Calculations on ordered Ga0.75In0.25Sb in Cm with PBE yield a lattice constant a of 16.58 Å, a lattice constant b of 4.454 Å and a lattice constant c of 7.732 Å.
With PBEsol, we obtain for BP (11-20) in R-3m (film thickness 8.1 Å) an ionization energy of 5.37 eV.
Calculations on a neutral Cu interstitial in CaLaCu4Ge4 in C2/m (30-atom cell) with PBE yield a density of states within about 0.4 eV of the Fermi level of 0.307 states/eV per atom.
With PBEsol, we obtain for the (110) facet of Pt2CuZn intermetallic in Fm-3m (film thickness 6.4 Å) a surface energy of 1.80 J/m².
As measured, CuInSe2 (I-42d) has an ionisation energy of 5.65 eV (single crystal, (011) face, photoelectron spectroscopy). Calculations on chalcopyrite CuInSe2 (110) in I-42d (film thickness 4.1 Å) with HSEsol yield an ionization energy of 5.94 eV.
Calculations on ordered PbSe0.4Te0.6 (010) in C2/m (film thickness 12.6 Å) with SevenNet-0 (machine-learned potential) yield a surface energy of 0.12 J/m².
Calculations on PAsO4 in Pnma with HSE06@PBE yield a computed band gap of 6.49 eV.
Calculations on ordered Mg0.5Zn0.5O (11-20) in P3m1 (film thickness 9.9 Å) with PBE+D3(BJ) yield an electron affinity of 3.71 eV.
Calculations on anti-CdI2-type Ti2O (10-10) in P-3m1 (film thickness 5.2 Å) with PBE yield a surface energy of 2.50 J/m².
Calculations on a substitutional aluminum impurity at the cadmium site in chalcopyrite CdSnSb2 (doped at 1 in 8, biaxially strained by +0.75% in the (001) plane) with r²SCAN (remark: doubtful: it includes the strain energy of another functional's geometry) yield a substitution energy of 0.15 eV.
Calculations on ordered Hf0.5Ti1.5N in Amm2 with r²SCAN yield a lattice constant a of 3.087 Å, a lattice constant b of 7.008 Å and a lattice constant c of 7.252 Å.
Calculations on Cl substituting for S (next to 2 Cd and 2 Zn) in CdZn2S3 in I-4m2 (1 in 15) with r²SCAN+D3(BJ)-ATM (remark: doubtful: it includes the strain energy of another functional's geometry) yield a substitution energy of 1.49 eV.
Calculations on neutral lithium in an interstitial position in 1T-PtSe2 in P-3m1 (27-atom supercell at +2.4% equibiaxial strain parallel to (0001), Se-rich growth conditions) with rev-vdW-DF2 yield a formation energy of -0.98 eV.
Calculations on a substitutional lanthanum impurity at the yttrium site in YScAuGa intermetallic in P-43m (site fraction 1/8) with PBEsol yield a substitution energy of 0.47 eV.
Calculations on a substitutional gallium impurity at the mercury site (site 1 of 2) in Hg5In2Te8 (mercury indium telluride) in I-4m2 (site fraction 1/10) with PBEsol (remark: doubtful) yield a substitution energy of -0.13 eV.
Calculations on the (100) surface of GaAlP2 in P-4m2 (5.8 Å film) with PBEsol (remark: doubtful: it includes the strain energy of another functional's geometry) yield a surface energy of 0.99 J/m².